First-principles data

crystal & symmetry & system & experiment & theory & result \\
\hline
vanadium molybdenum nitride VMoN$_2$ & P$\bar{6}$m2 & - & - & DFT (r2SCAN) & lattice constant a 2.808 Å; lattice constant c 5.452 Å; density 7.804 g/cm³; mean distance to the nearest neighbour 2.103 Å; shortest distance between two atoms 2.087 Å \\
intermetallic YPdSn & P31m & nickel on the palladium site (next to 6 Sn and 3 Y), 1/9 substitution & - & v2-sregTM & density of states within about 0.4 eV of the Fermi level 0.411 states/eV per atom \\
Si$_{11}$C & P$\bar{4}$m2 & neutral interstitial copper, cell size N$_{atoms}$ = 48 & - & DFT (PBEsol) & density of states within about 0.4 eV of the Fermi level 0.124 states/eV per atom \\
(100) intermetallic W$_5$Ag$_3$ surface & Immm & thickness t = 8.3 Å & - & r²SCAN+SOC & density of states within about 0.2 eV of the Fermi level 0.751 states/eV per atom \\
TiRu3P2 & Pmc21 & (010) surface, 13.6 Å film & - & DFT (PBEsol) & surface energy 2.5 J/m2 \\
cadmium tin antimonide CdSnSb$_2$ & I$\bar{4}$2d & (110)-oriented surface, thickness t = 13.8 Å & - & DFT (r2SCAN) & surface energy 0.5 J/m2 \\
Y6Rh2AlIn5Ge4 & Amm2 & - & - & hybrid DFT (HSE06) & density of states within about 0.4 eV of the Fermi level 0.260 states/eV per atom \\
Sn7Ge4Si3 & Cm & As substituting for Ge (next to 3 Ge and 1 Sn), 1 in 12 & - & DFT (r2SCAN) & density of states within about 0.4 eV of the Fermi level 0.137 states/eV per atom \\
Cd2Hg8S5Se5 & Cm & - & - & TM & calculated gap between filled and empty levels 0.000 eV \\
hafnium zirconium nitride HfZr$_3$N$_2$ & P$\bar{3}$m1 & neutral hafnium vacancy, supercell size: 36 atoms, reference: pure elements & - & DFT (r2SCAN) & formation energy 3.7 eV \\
4H-silicon carbide & P6$_3$mc & titanium on the silicon site (site 1 of 2), 6.25% Ti doping & undoped SiC (4H polytype, P63mc): band gap = 3.26 eV & DFT-LDA & calculated widest gap near the Fermi level 2.135 eV; calculated gap between filled and empty levels 2.135 eV \\
cesium aluminum hydride CsAlH$_2$ & Cmcm & - & - & DFT (r2SCAN) & lattice constant a 6.090 Å; lattice constant b 12.90 Å; lattice constant c 4.864 Å; density 2.814 g/cm³; mean distance to the nearest neighbour 2.007 Å; mean distance from Al to its 2 nearest neighbours 1.671 Å \\
Ca6Pd2Ge & P-62m & - & - & hybrid DFT (HSE06) & calculated band gap 0.0 eV \\
Ti$_8$CN$_4$ & R$\bar{3}$m & neutral titanium vacancy (3-fold site), supercell size: 26 atoms, reference: pure elements & - & DFT (PBEsol) & formation energy 3.2 eV \\
lutetium iron silicide LuFe$_2$Si$_2$ & I4/mmm & (100)-oriented surface, thickness t = 5.8 Å & - & HSE12s & calculated band gap 0.0 eV \\
magnesium zinc tin oxide Mg$_3$ZnSn$_2$O$_8$ & Imm2 & neutral tin vacancy, cell size N$_{atoms}$ = 28 & - & r²SCAN+D3(BJ) & net spin moment of the cell 4 μB; largest spin moment on one atom 0.806 μB \\